DFT results

[PET-OMat-S+D3(BJ) (machine-learned potential)] zirconium(IV) molybdate (space group P3̄m1, No. 164): V/N = 16.6 Å^3/atom; vs experimental value: ZrMo2O8 (C2/c): volume 13.00 Å³/atom (diffraction)